DFT results

* Ag35Ba (space group P-6m2), dilute Ba impurity: r²SCAN dopant heat of solution ΔH_sol 0.96 eV, dopant solution energy at the solubility limit 2.01 eV, volume change per dopant atom 25.4 Å3
* HfPb2O6 (space group Pbcn): r²SCAN ε_∞ (r2SCAN) 5.77
* Sn2TaTi2C2 (space group R-3m): r²SCAN net magnetization 0.00 μB/atom
* CoNbSi2 (space group Pbam): r²SCAN crystal density 6.64 g/cm^3, energy relative to competing phases 28 meV atom⁻¹, E_coh 5.71 eV atom⁻¹, Fermi-level density of states 0.38 per eV per atom
* Re2W3Ba3Cs2O20 (space group I4_1/a): r²SCAN bulk modulus B 40 GPa
* Ga3AsS3 (space group Cm): r2SCAN+rVV10 cell volume per atom 22.0 Å^3/atom
* ScBe3Zn3Mg6LiS14 (space group Pm), ion: Mn2+: a hybrid's calculation of manganese's light (HSE06 ΔSCF on r2SCAN+U's structure, scaled to measurement) luminescence energy of divalent manganese 1.93 eV
* LiBaF3 (space group Pm-3m): r²SCAN cell volume per atom 12.6 Å^3/atom
* AlGa3Sb4 (space group P-43m): r2SCAN+rVV10 crystal elongation from the Wulff construction 1, flatness of the Wulff construction 1, percentage of total facet area from the dominant form in the equilibrium morphology 71 %, area-weighted mean surface energy from the Wulff construction 0.73 J/m², formation energy of a 5 nm nanoparticle -0.047 eV atom⁻¹, sphericity (Wulff construction) 0.95
* MgLaGe (space group P4/nmm): r²SCAN net magnetization 0.27 μB/atom
* Ir2Ru2Si3As (space group P2_1/c), (100) surface: r²SCAN r2SCAN E_ads(H2O, molecular) -0.52 eV
* Ti2SrBa2O7 (space group R-3m): r²SCAN ΔE_f -3.28 eV atom⁻¹